Calculated properties

Compound, Symmetry, System, Functional, Remark, Result, experiment
CrB-type ScSi, "Cmcm, no. 63", -, r²SCAN+D3, -, heat of formation -0.91 eV per atom, -
chalcopyrite CuAlSe₂, -, single point on the r2SCAN geometry, an optimally tuned hybrid with spin-orbit coupling, -, computed band gap Eg 2.56 eV, "band gap = 2.67 eV (chalcopyrite, 298 K)"
B11 ZrAg, P4/nmm, -, "PET-OMATPES (a learned potential that was trained on r²SCAN), at its own relaxed structure and not DFT's", -, heat of formation -0.13 eV per atom, -
pretulite (ScPO₄), -, -, PBE+D3, the highest of several in any direction, zone-centre longitudinal optic mode frequency 1168 cm⁻¹, -
Pb₄V₂O₄(Se₂O₅)(SeO₃)₄, "Fdd2, no. 43", -, r²SCANh, -, computed minimum direct energy gap 3.38 eV, -
Na₂In₂GeSe₆, "Cc, no. 9", r2SCAN+rVV10 optimized structure, G0W0@PBE, -, computed minimum direct energy gap 2.74 eV, "band gap = 2.47 eV (powder, UV-vis-NIR diffuse reflectance)"
Heusler Rh₂MnSn, "Fm3̄m, no. 225", -, "HSE06, corrected for spin-orbit coupling", -, heat of formation -0.81 eV per atom, -
MgBr₂, "P3̄m1, no. 164", -, r²SCAN, -, unit cell dimension a 3.845 Å; c-axis lattice parameter 6.526 Å, "a = 3.81, c = 6.26 Å (powder X-ray diffraction)"
ferrosilite (FeSiO₃), "Pbca, no. 61", -, PBE0, -, heat of formation -2.40 eV per atom, "formation enthalpy = -1195.2 kJ/mol (ferrosilite, 298.15 K)"
K₂CuGa₃Se₆, "C2/c, no. 15", r2SCAN+rVV10 optimized structure, r²SCAN with spin-orbit coupling, -, computed band gap Eg 1.64 eV, -
dimorphite (As₄S₃), -, -, B3LYP, it relaxed far from the starting structure, computed band gap Eg 4.00 eV, -
Ba2BiInSe5, Cmc21, -, BEEF-vdW, -, heat of formation -1.27 eV per atom, -